MgSbSe₂I (C2/m)
functional: LDA
volume: 26.0 Å³ per atom

beta-NiAs₂
functional: TM
volume: 15.9 Å³ per atom
lab value: volume = 16.29 Å³/atom (diffraction)

CrB-type NbB (Cmcm)
functional: HSE06
volume: 11.3 Å³ per atom
lab value: volume = 11.39 Å³/atom (diffraction)

CaLaPdZn₂ (Imm2)
functional: HSE06
volume: 23.1 Å³ per atom